First-principles data

Q: What does r²SCAN give for In3AlP4 in Cm?
A: The calculated band gap is 1.5 eV.
As measured, In3AlP4 (alloy, P63mc) has a band gap of 2.05 eV (nanostructure, 300 K, cathodoluminescence).

Task: estimate the TPSS result for Li3NbS4 in P-43m.
Answer: calculated band gap 2.9 eV

Q: What does LDA give for a (11-20)-oriented trigonal Ga$_2$AlP$_3$ surface in P3m1 (slab thickness = 5.8 Å)?
A: The calculated band gap is 0.5 eV.

Task: estimate the r²SCAN+rVV10 result for orthorhombic MoGeSi in Fdd2.
Answer: calculated band gap 0.0 eV

Task: estimate the HSE06 result for a (0001)-oriented 4H-Ge surface in P6$_3$/mmc (6.6-Å-thick slab passivated with hydrogen).
Answer: calculated band gap 1.5 eV

Q: What does LDA give for tetragonal Pd$_3$Pt$_5$ in I4/mmm?
A: The calculated band gap is 0.0 eV.

Task: estimate the optB88-vdW result for a (0 1 0)-oriented orthorhombic ZrTiSi$_4$ surface in Amm2 (slab thickness = 7.2 Å).
Answer: calculated band gap 0.0 eV

Q: What does PBE give for a (1 1 0)-oriented tetragonal NbMoCr$_2$N$_2$ surface in P4mm (slab thickness = 6.4 Å) (remark: doubtful)?
A: The calculated band gap is 0.0 eV.

Q: What does HSE06@PBE give for monoclinic WMoSe$_4$ in C2/m?
A: The calculated band gap is 1.2 eV.
As measured, Mo0.5W0.5Se2 (monolayer, P63/mmc) has an optical gap of 1.57 eV (monolayer, 300 K, photoluminescence).

Q: What does HSE06@PBE give for perovskite NaSbO3 in Pnma?
A: The calculated band gap is 2.5 eV.
In experiments on NaSbO3 (ilmenite, R-3), the band gap is 3.6 eV.

Q: What does PBEsol give for a (1 0 0)-oriented tetragonal LaCuOSe surface in P4/nmm (slab thickness = 8.1 Å)?
A: The calculated band gap is 1.4 eV.
Experimentally, bulk LaCuOSe (P4/nmm) has a band gap of 2.8 eV (powder, diffuse reflectance absorption edge).

Q: What does HSE06 give for a (10-10)-oriented rhombohedral Al$_2$S$_3$ surface in R-3c (slab thickness = 3.5 Å)?
A: The calculated band gap is 4.1 eV.
In experiments on bulk Al2S3 (P61), the band gap is 4.1 eV.

Q: What does AM05 give for orthorhombic Pb$_4$HfZrSn$_2$O$_{12}$ in Amm2?
A: The calculated band gap is 2.2 eV.

Q: What does rSCAN give for orthorhombic YNiRh$_4$ in Cmmm?
A: The calculated band gap is 0.0 eV.

Q: What does PBE0@PBE give for La3Y3Nb2O14 in C2?
A: The calculated band gap is 5.5 eV.

Task: estimate the LDA (VWN) result for a (0 1 0)-oriented orthorhombic WMo surface in Cmmm (slab thickness = 4.4 Å).
Answer: calculated band gap 0.0 eV

Q: What does optB88-vdW give for a (0 1 0)-oriented orthorhombic ZrGeSi surface in Fdd2 (slab thickness = 4.6 Å)?
A: The calculated band gap is 0.0 eV.

Q: What does PBE give for tetragonal KNaAu$_2$ in P4/mmm?
A: The calculated band gap is 0.0 eV.

Task: estimate the PBE0 result for monoclinic ZrSnHf$_2$Si$_2$O$_{12}$ in C2.
Answer: calculated band gap 6.4 eV

Task: estimate the PBE result for a (1 0 0)-oriented tetragonal Sr$_2$ZrTiO$_6$ surface in I4/m (slab thickness = 5.6 Å).
Answer: calculated band gap 3.6 eV

Q: What does SCAN give for cubic SrEuTi$_2$O$_6$ in Fm-3m?
A: The calculated band gap is 0.0 eV.

Task: estimate the r²SCAN result for a (0 1 0)-oriented orthorhombic MgZnO$_2$ surface in Pmc2$_1$ (slab thickness = 16.8 Å).
Answer: calculated band gap 2.2 eV
As measured, MgZnO2 (alloy, P63mc) has a band gap of 4.5 eV (film).

Q: What does HSE06@PBE give for a (1 0 0)-oriented tetragonal Al$_3$P$_2$As surface in I-4m2 (slab thickness = 7.9 Å)?
A: The calculated band gap is 2.0 eV.

Q: What does r²SCAN+SOC give for a (1 0 0)-oriented orthorhombic SnGe surface in Fmmm (slab thickness = 8.2 Å)?
A: The calculated band gap is 0.0 eV.

Task: estimate the PBEsol result for a (11-20)-oriented hexagonal VSnH surface in P-6m2 (slab thickness = 6.5 Å).
Answer: calculated band gap 0.0 eV

Task: estimate the PBEsol result for a (0001)-oriented trigonal Sc$_2$O$_3$ surface in P-3m1 (slab thickness = 5.6 Å).
Answer: calculated band gap 3.9 eV
When bulk Sc2O3 (cubic, Ia-3) is measured, the band gap is 6.0 eV.

Task: estimate the HSE06@PBE result for monoclinic ZnCd$_3$TeSe$_2$S in Cm.
Answer: calculated band gap 1.4 eV

Task: estimate the HSEsol result for a (1 1 0)-oriented CsCl-type KI surface (slab thickness = 9.2 Å).
Answer: calculated band gap 3.9 eV
In the lab, bulk KI (rocksalt, Fm-3m) shows a band gap of 6.0 eV.

Q: What does PBEsol give for the (11-20) surface of InAu2Bi in P-6m2 (8.8 Å film)?
A: The calculated band gap is 0.0 eV.

Q: What does LDA give for a sheet of HfZrTiSe6 in Cm (1 layer)?
A: The calculated band gap is 0.0 eV.

Task: estimate the PBE result for ScBr2Cl in Pm (remark: doubtful: it relaxed to a cell whose proportions differ from the given one's by over 8%).
Answer: calculated band gap 2.4 eV

Task: estimate the HSE06@PBE result for BaSrZr2O6 in Imm2.
Answer: calculated band gap 5.4 eV